DFT-HSE06 run on BiNbO4 (Pnna) finished: theoretical Eg = 4.3 eV [experimental value: optical gap 3.08 eV (at an unstated temperature, by diffuse reflectance, on a polycrystal)]
DFT-r2SCAN run on Zn2TeS (Cm, no. 8) finished: crystallographic density Dx = 5.08 g/cm^3, energy above the convex hull of competing phases = 50 meV/atom, E_coh = 2.76 eV per atom
an optimally tuned hybrid (PBE-based) run on SnBrCl (Pnma) finished: SR exact-exchange weight from optimal tuning = 37.5 %, spread of the WF selected for tuning = 1.96 Å²
r2SCAN+rVV10 run on MgK2Te2 (Ibam, no. 72) finished: bulk modulus K = 19 GPa
DFT-r2SCAN run on InCu2Y2 (P4/mbm, no. 127), (201) surface plane finished: specific surface energy = 1.1 J/m2
r2SCAN, against HSE06's band edges run on monoclinic scandium oxide, tin replacing scandium finished: defect donor level below the conduction band edge = 1.43 eV, acceptor CTL w.r.t. VBM = 3.80 eV, deepest defect level measured from the nearest band edge = 1.43 eV
the study of adsorption in BEEF-vdW (on RPBE's structures) run on trivanadium tetrasulfide (C2/m, no. 12), (20-1) surface plane finished: σ_BEEF-vdW(ΔE_ads(H)) = 0.13 eV
DFT-r2SCAN run on Cu16YLa7O32 (C2, no. 5), (001) surface plane (remark: may be polar) finished: specific surface energy = 1.2 J/m2
r2SCAN+rVV10 run on CdCu2SiTeS3 (Cm, no. 8) finished: crystallographic density Dx = 4.90 g/cm^3, energy above the convex hull of competing phases = 52 meV/atom, E_coh = 3.76 eV per atom
DFT-r2SCAN run on BaAu2O4 (I41/a), (101) surface finished: specific surface energy = 1.1 J/m2
r2SCAN+rVV10 run on maldonite (BiAu2) finished: crystallographic density Dx = 15.77 g/cm^3, energy above the convex hull of competing phases = 14 meV/atom, E_coh = 3.38 eV per atom, DOS at the Fermi level = 0.21 per eV per atom [experimental value: density 15.891 g/cm³ (maldonite, Cu2Mg type, 298 K, X-ray density)]
the study of doping limits (r2SCAN, against HSE06's band edges) run on Zn2CuCa2As3 (P63/mmc, no. 194) finished: n-type Fermi-level limit below EC = 0.57 eV, p-type doping limit above the VBM = -0.75 eV
DFT-r2SCAN run on ZnLa3N (Pm-3m, no. 221) finished: crystallographic density Dx = 6.29 g/cm^3, energy above the convex hull of competing phases = 53 meV/atom, E_coh = 4.36 eV per atom, DOS at the Fermi level = 0.79 per eV per atom
r2SCANh run on CaMg15In8P8N32 (P1) finished: magnetic moment per atom = 0.0 μ_B/atom
DFT-r2SCAN run on Y3Ge5 (P-62c, no. 190) finished: modulus of rigidity (G) = 57 GPa, Young's modulus E = 139 GPa
DFT-r2SCAN run on YC (Fm-3m), no spin finished: crystallographic density Dx = 5.09 g/cm^3, E_coh = 5.95 eV per atom, DOS at the Fermi level = 0.793 per eV per atom
DFT-r2SCAN run on Ni3ZrSi2 (C2/m, no. 12), (401) surface plane, no spin finished: specific surface energy = 2.2 J/m2
DFT-HSE06 run on MgCd2ZnTe4 (I-4), carriers: electrons finished: me* (HSE06, lightest direction) = 0.13 m₀, largest principal electron effective mass (HSE06) = 0.14 m₀, assured DOS mass md* for electrons from HSE06 = 0.13 m₀, HSE06 Fermi surface complexity factor for electrons = 0.9, assured HSE06 conduction-band complexity factor = 0.9, HSE06 minimum direct CB1–CB2 splitting near the CBM = 1.2 eV
DFT (LDA) run on Ni2Hf3Si3 (Cmcm, no. 63), (130) surface plane, no spin finished: specific surface energy = 2.3 J/m2
the study of a defect (r2SCAN+rVV10, against HSE06's band edges, with one trapped carrier's self-interaction removed) run on Bi3ScBa3 (Cmce, no. 64), magnesium replacing scandium finished: defect formation energy at mid-gap under the most favorable growth conditions = 0.20 eV
the study of a defect (r2SCAN, against HSE06's band edges, with one trapped carrier's self-interaction removed) run on 4H-silicon carbide, aluminum replacing silicon finished: defect formation energy at mid-gap under the most favorable growth conditions = 0.56 eV
r2SCANh run on Cu6GaO8 (Fm-3m) finished: theoretical Eg = 0.0 eV
DFT-r2SCAN run on Sn3Zr5N (P63/mcm, no. 193), (11-22) surface plane (remark: on (11−22), next to Zr) finished: dissociative chemisorption energy of H2 with fragments on neighbouring sites at the r²SCAN level = -1.64 eV
DFT-r2SCAN run on Ba3Rh4Zn4 (I-43m), (321) surface finished: specific surface energy = 1.0 J/m2
DFT-r2SCAN run on RuMoNb3 (Cmcm, no. 63) finished: mean atomic volume = 17 Å^3/atom
r2SCAN+rVV10 run on trizinc diantimonide (P42/nmc, no. 137), (101) surface plane finished: E_vac − E_VBM = 4.6 eV
r2SCAN+rVV10 run on CrHg11Mg4S16 (I-42m, no. 121), (001) surface plane finished: specific surface energy = 0.5 J/m2
DFT-r2SCAN run on L12 Fe3Pt (Pm-3m), (221) surface finished: specific surface energy = 2.1 J/m2
the study of doping limits (r2SCAN+rVV10, against HSE06's band edges) run on NdLaTe3 (Pnma, no. 62) finished: n-type Fermi-level limit below EC = -1.18 eV, p-type doping limit above the VBM = -0.31 eV, lower of the n-type and p-type doping limits = -1.18 eV
DFT-r2SCAN run on spinel zinc indate (Fd-3m, no. 227) finished: crystallographic density Dx = 6.71 g/cm^3, energy above the convex hull of competing phases = 33 meV/atom, E_coh = 4.28 eV per atom
DFT-HSE06 run on Cd5TeSe4 (I-4m2, no. 119) finished: theoretical direct gap Eg^dir = 1.34 eV, theoretical SOC-corrected band gap = 1.11 eV [experimental value: CdSe0.8Te0.2 (alloy, P63mc): band gap 1.56 eV (film, optical absorption)]
r2SCAN+rVV10 run on MoNi3 (Pmmn) finished: mean atomic volume = 11 Å^3/atom [experimental value: volume 11.90 Å³/atom (diffraction)]